PBEsol+DMFT gives platinum-site vanadium in trigonal PtS₃TeZr (#156) (1 of 4 replaced) a maximum long-time d-shell magnetic moment in the paramagnetic phase of 1.291 Bohr magnetons and a largest instantaneous d-electron local moment of 2.182 Bohr magnetons. TM gives ZrPtNi2Pd2 (Imm2) an atomic volume of 14 Å³/atom. r²SCAN gives the (0 0 1) surface plane of orthorhombic barium iridium phosphide (BaIrP) (#64) (film 11.5 angstroms in thickness) a γ_surf of 1.4 J/m^2. r²SCAN predicts that the (0 1 0) surface plane of orthorhombic intermetallic Pd₂In (#62) (film 4.2 angstroms in thickness) (remark: doubtful: the cells may differ in a second way, such as a distortion that only some of them made, so their differences needn't come from the stated change) has an E_vac − E_F of 4.5 eV. HSE06 predicts that the (11-20) surface of Ba2CdZnO2S2 (P3m1) (4.1 Å film) has an EA of 1.5 eV. r2SCAN+rVV10 predicts that a neutral titanium-on-scandium antisite defect (TiSc) (site 3 of 5) in tetragonal intermetallic Sc₁₂TiIn₃ (#123) (32-atom simulation cell, with respect to the elemental phases) has a defect formation energy of 0.6 eV. HSE06 gives the (0 0 1) surface plane of tetragonal tantalum titanium oxide (TaTi₂O₆) (#136) (film 13.4 angstroms in thickness) a calculated electronic band gap of 0.0 eV. PBEsol gives Li2TlMnBr6 (P-1) a max. atomic spin moment m_s of 3.716 Bohr magnetons. HSE06 gives the (100) surface of LaAu2GaSn (P4/nmm) (9.1 Å film) an E_vac − E_F of 4.1 eV. PBEsol gives NiSe (P63/m) an atomic volume of 21 Å³/atom. In the lab, NiSe (P63/mmc) shows a volume of 15.55 Å³/atom (diffraction). MS-PBEl gives the (1 1 0) surface plane of cubic intermetallic RbBaHgBi (#216) (film 11.9 angstroms in thickness) an ionization potential (IP) of 2.6 eV. PBEsol gives the (010) surface of BeGeN2 (Pna21) (14.8 Å film) an ionization potential (IP) of 6.1 eV.